DFT results

formula & space group & system & method & remark & result & experimental value \\
\hline
ZrWSi & Ima2 & - & HSE06 & - & density of electronic states g(E) within roughly 0.2 eV on either side of the Fermi level 0.381 states/eV per atom & - \\
W$_{3}$TiSi$_{8}$ & P4/mmm & - & PBEsol & - & B$_{0}$ 208 GPa & - \\
ordered ZnSe$_{0.8}$Te$_{0.2}$ & I$\bar{4}$m2 & +1% biaxial strain in the (100) plane & PBEsol & without LO-TO splitting & highest-frequency Γ mode without LO–TO splitting 230 cm⁻¹ & - \\
HfSnS$_{2}$Te$_{2}$ & P3m1 & +3% uniaxial strain along [11-20] & LDA (VWN) & - & density of electronic states g(E) within roughly 0.2 eV on either side of the Fermi level 0.228 states/eV per atom & - \\
BaCaLa$_{2}$Cu & P4/mmm & - & PBEsol & - & mean atomic volume 37.2 Å³ per atom & - \\
Ti$_{2}$SiGeO$_{8}$ & I$\bar{4}$m2 & - & HSE06 & without LO-TO splitting & highest-frequency Γ mode without LO–TO splitting 988 cm⁻¹ & - \\
D03 triiron silicide & - & -3.6% uniaxial strain along [110], other dimensions held & PBEsol & - & wavenumber of the lowest-lying optical phonon at the Brillouin zone centre (negative if imaginary) 273.4 cm⁻¹ & - \\
ScCo$_{2}$Sn & Fm$\bar{3}$m & at 15 GPa & PBEsol & without LO-TO splitting & highest-frequency Γ mode without LO–TO splitting 301 cm⁻¹ & - \\
NaBa$_{4}$CuC$_{2}$O$_{10}$ & I$\bar{4}$2m & at 6 GPa & r2SCAN+D3(BJ)+SOC & - & mean atomic volume 13.5 Å³ per atom & - \\
hexagonal magnesium boron nitride & - & +1.5% biaxial strain in the (0001) plane & PET-MAD-S 1.6 (machine-learned potential) & - & mean atomic volume 12.7 Å³ per atom & unstrained Mg3BN3 (P63/mmc): volume = 12.46 Å³/atom (diffraction) \\
InGa$_{3}$Sb$_{3}$As & Pmm2 & - & PBEsol & - & mean atomic volume 28.4 Å³ per atom & - \\
TiNi$_{5}$ & Cmmm & -3% uniaxial strain along [001], other dimensions held & PBEsol & without LO-TO splitting & highest-frequency Γ mode without LO–TO splitting 306 cm⁻¹ & - \\